Calculated properties

Crystal & Space group & Functional & Formation energy per atom [eV atom⁻¹] & experiment \\
\hline
Br$_3$CrTeV & Pmc2$_1$ & r²SCAN+U+rVV10 & -0.81 & - \\
BiNaTl$_2$ & Fm$\bar{3}$m & r2SCAN & -0.19 & - \\
F$_4$KSc & P2/c & r2SCAN & -3.87 & - \\
In2ICl & Amm2 & r2SCAN & -0.72 & - \\
Cs$_2$Fe$_3$NaO$_6$ & C2 & r2SCAN & -1.75 & - \\
Pt$_5$Sc$_2$UZr$_2$ & Cmcm & r2SCAN & -1.16 & - \\
GaMn$_6$Rh & P4/mmm & r2SCAN & -0.24 & - \\
Fe$_2$O$_3$ & Cm & PBE+U & -1.60 & Fe2O3 (R-3c): formation enthalpy = -824.2 kJ/mol \\
H$_6$IrLa & R$\bar{3}$m & r2SCAN & -0.51 & - \\
BiO$_4$V & Ama2 & PBE & -1.90 & - \\
AlC$_2$CsN$_4$ & I$\bar{4}$2d & r²SCAN+rVV10 & -0.62 & - \\
ClCoTe & P6$_3$/mmc & r²SCAN+rVV10 & -0.47 & - \\
Ca3MgSi2O8 & C2/c & r2SCAN & -3.25 & Ca3MgSi2O8 (merwinite, P21/c): formation enthalpy = -3.3591 eV/atom (298 K) \\
Ir$_3$Li & P6$_3$/mmc & r2SCAN & -0.02 & - \\
Ni3Bi & I4/mmm & r2SCAN & 0.07 & - \\
YNiAl4 & Cmcm & r2SCAN & -0.58 & formation enthalpy = -327 kJ/mol (high-temperature direct synthesis calorimetry) \\